| Formula | Space group | System | Functional | Remark | Result | observed |
|---|---|---|---|---|---|---|
| monoclinic W<sub>2</sub>ReSSe<sub>5</sub> | Cm | biaxially strained by +3% in the (001) plane | rev-vdW-DF2 | - | V/N 20.7 Å³ per atom | - |
| orthorhombic lanthanum ferrite | Imma | biaxially strained by +1.6% in the (001) plane | DFT-PBEsol | - | net spin moment 0.59 μB/atom | unstrained LaFeO3 (orthorhombic perovskite, Pnma): saturation moment per atom = 0.0088 μB (single crystal, in a saturating field, weak ferromagnetic moment of canted antiferromagnet, bulk) |
| tetragonal Ni<sub>5</sub>MgAs | P4/mmm | - | DFT (r2SCAN) | - | average DOS within approximately ±0.2 eV of the Fermi level 0.854 states/eV per atom | - |
| cubic BaCa<sub>3</sub>O<sub>4</sub> | Pm-3m | - | SevenNet-l3i5 (machine-learned potential) | - | bulk modulus K 92 GPa | - |
| Mg2SnHgSe4 | C2/m | - | DFT (r2SCAN) | - | average distance from the Hg site to its 6 nearest neighbors 2.928 Å | - |
| hexagonal Fe<sub>6</sub>CSi<sub>2</sub> | P-62m | NM calculation | DFT (LDA) | doubtful: it includes the strain energy of another functional's geometry | energy relative to the ferromagnetically initialized state 13.72 meV per Fe atom | - |
| trigonal InCdTiCl<sub>6</sub> | P312 | - | vdW-DF-C09 | - | maximum local spin moment 0.868 μ_B | - |
| monoclinic NpCuS<sub>2</sub> | P2<sub>1</sub>/c | - | LDA+SOC | - | net spin moment 0.87 μB/atom | - |
| rhombohedral NiCu<sub>5</sub> | R32 | - | r2SCAN+rVV10 | - | average DOS within approximately ±0.2 eV of the Fermi level 0.411 states/eV per atom | - |
| trigonal TlRuCrO<sub>6</sub> | P312 | - | DFT (r2SCAN) | - | average DOS within approximately ±0.4 eV of the Fermi level 0.420 states/eV per atom; spin polarization near the Fermi level 74.38 %; maximum local spin moment 2.273 μ_B | - |
| brannerite-type zinc metavanadate | C2/m | - | hybrid DFT (HSE06) | - | calculated band gap 3.63 eV | band gap = 2.09 eV (powder, diffuse reflectance) |
| tetragonal Cu<sub>2</sub>ZnO<sub>4</sub> | I4<sub>1</sub>/a | biaxially strained by -1.2% in the (001) plane | PET-MAD-S 1.6 (machine-learned potential) | - | E(ε) − E(0) 2.649 meV per atom; average in-plane stress (σ<sub>xx</sub> + σ<sub>yy</sub>)/2 (tensile > 0) -3.714 GPa | - |
| Ta3Rh3Cu4 | P3m1 | - | DFT (LDA) | doubtful: it includes the strain energy of another functional's geometry | formation energy from the elements 0.17 eV/atom | - |
| cubic Ni<sub>2</sub>MnSb | Pm-3m | - | MACE-MPA-0 (machine-learned potential) | - | V/N 14.6 Å³ per atom | Ni2MnSb (Fm-3m): volume = 13.50 Å³/atom (diffraction) |
| hexagonal Ba<sub>5</sub>Ga<sub>5</sub>Sn | P-6m2 | (0001) plane strained biaxially by +3.6%, remaining dimensions unchanged | HSEsol+SOC | - | average DOS within approximately ±0.4 eV of the Fermi level 0.340 states/eV per atom | - |
| trigonal Cs<sub>2</sub>AgCoCl<sub>6</sub> | P-3m1 | - | DFT (LDA) | without LO-TO splitting | top zone-centre optical mode 333 cm-1 | - |